DFT results

mBJ gives tetragonal silicon disulfide (+1.6% biaxial strain in the (001) plane) a calculated minimum direct band gap of 4.299 eV.
DD-RSH-CAM gives chalcopyrite silver gallium telluride (-1.5% uniaxial strain along [110]) a calculated minimum direct band gap of 1.372 eV. When unstrained AgGaTe2 (chalcopyrite, I-42d) is measured, the band gap is 1.35 eV.
HSE12 predicts that Y5GaN6 (#10) has a calculated minimum direct band gap of 1.776 eV.
DFT-HSE06 gives Ca3SiO (#74) (-1% biaxial strain in the (001) plane) a calculated minimum direct band gap of 0.534 eV, an elastic strain energy of 1.954 meV atom⁻¹ and an average in-plane stress (tensile positive) of -1.525 GPa. Measurements on unstrained Ca3SiO (Imma) find a band gap of 0.87 eV (powder, diffuse reflectance).
DD-RSH-CAM gives SrCoO6Cl (#149) a calculated minimum direct band gap of 6.405 eV.
DFT (LDA) predicts that orthorhombic calcium chloride (#58) has a calculated minimum direct band gap of 5.174 eV. In the lab, it shows a band gap of 10.5 eV (single crystal, XPS and quantum yield).
HSE06+D3(BJ) predicts that InGa3Te2S2 (#156) (+1.12% shear strain between [1-100] and [11-20]) has a calculated minimum direct band gap of 0.641 eV, an elastic strain energy of 0.322 meV atom⁻¹ and a shear stress of 0.358 GPa.
DD-r2SCANH gives HfSiGe2O8 (#10) a calculated minimum direct band gap of 4.803 eV.
rMS-RPBEl predicts that K2SbBr5 (#5) has a calculated minimum direct band gap of 2.393 eV.
revPBE0 predicts that silicon phosphide (#166) (at 4.5 GPa) has a calculated minimum direct band gap of 3.139 eV. In the lab, SiP (Cmc21) at ambient pressure shows a band gap of 1.71 eV.
GW (G0W0@HSE06) gives BiN2F5 (Immm) a calculated minimum direct band gap of 7.148 eV.
DFT-HSE06 gives InGa2Al2N5 (Cm) a calculated minimum direct band gap of 2.839 eV.
DFT-HSE06 gives 2H-silicon carbide (-0.8% uniaxial strain along [1-100]) a calculated minimum direct band gap of 5.120 eV. Experiment gives unstrained SiC (cubic, F-43m) a smallest direct gap of 6.0 eV (300 K).
M06-2X predicts that Li2Be2PBi (P4mm) has a calculated minimum direct band gap of 3.116 eV.
DD-RSH-CAM predicts that LiTiNO (#187) has a calculated minimum direct band gap of 2.113 eV.
DFT-HSE06 predicts that MgZn2S2Te (#44) (-2.4% uniaxial strain along [100]) has a calculated minimum direct band gap of 2.110 eV.
TASK gives yttrium orthoaluminate (#26) a calculated minimum direct band gap of 6.069 eV.
sX-LDA predicts that LuMoN3 (#63) has a calculated minimum direct band gap of 1.391 eV.
DD-RSH-CAM gives BaSr5SSe3Te2 (#8) (-2.4% uniaxial strain along [100], other dimensions held) a calculated minimum direct band gap of 3.344 eV.
PBEsol+D3 predicts that CaZnOSe (#186) has a calculated minimum direct band gap of 2.245 eV.
AK13 gives Sb4S3SeTe2 (#160) (+5.4% shear strain between [11-20] and [1-100]) a calculated minimum direct band gap of 0.322 eV.
SCAN+rVV10 gives MgTiIrGa (#216) a calculated minimum direct band gap of 1.314 eV.
rev-vdW-DF2 predicts that In2Al2P3As (#160) (-1% uniaxial strain along [0001]) has a calculated minimum direct band gap of 0.984 eV.
SOGGA11-X predicts that KNa2Au3SbP (#160) (+1.6% biaxial strain in the (0001) plane) has a calculated minimum direct band gap of 2.486 eV.